First-principles data

half-Heusler HfPtGe, biaxial ε_∥ = +2%, (110) plane / DFT (PBE) / calculated smallest direct gap 0.916 eV
GaAlAs2 (P-4m2) / DFT (PBEsol) / calculated smallest direct gap 1.060 eV
α-LiAlO2 (R-3m) / DFT (PBEsol) / calculated smallest direct gap 6.486 eV
ordered CdS0.5Se0.5 (P3m1) / DFT-LDA / calculated smallest direct gap 0.558 eV
SnO2 (P-3m1) / HSE06@PBE / calculated smallest direct gap 3.392 eV; vs measured: SnO2 (P42/mnm): band gap 3.5 eV (approximate)
zinc-blende ZnSe (F-43m), +2% uniaxial strain along [111] / DFT (PBE) / calculated smallest direct gap 1.135 eV; vs measured: unstrained ZnSe (zincblende, F-43m): band gap 2.67 eV
low quartz (SiO2) / HSE06@PBE / calculated smallest direct gap 7.988 eV; vs measured: SiO2 (P42/mnm): optical gap 8.75 eV (single crystal, 290 K, optical absorption threshold)
rosiaite (PbSb2O6) / GLLB-SC / calculated smallest direct gap 3.772 eV
MgGeN2 (P3m1), biaxial ε_∥ = +0.75%, (0001) plane / HSE06@PBE / calculated smallest direct gap 1.358 eV; vs measured: MgGeN2 (Pna21): band gap 4.28 eV (film, optical transmittance)
InGaAlN3 (P3m1), (0001) biaxial strain, ε_∥ = -2.4%, ε_⊥ = 0 / DFT-LDA / calculated smallest direct gap 0.898 eV
GaAl2BN4 (I-42m), (100) biaxial strain, ε_∥ = +1.6%, ε_⊥ = 0 / HSE06@PBE / calculated smallest direct gap 4.300 eV
PbSb2O6-type CaSb2O6 / PBE0@PBE / calculated smallest direct gap 5.663 eV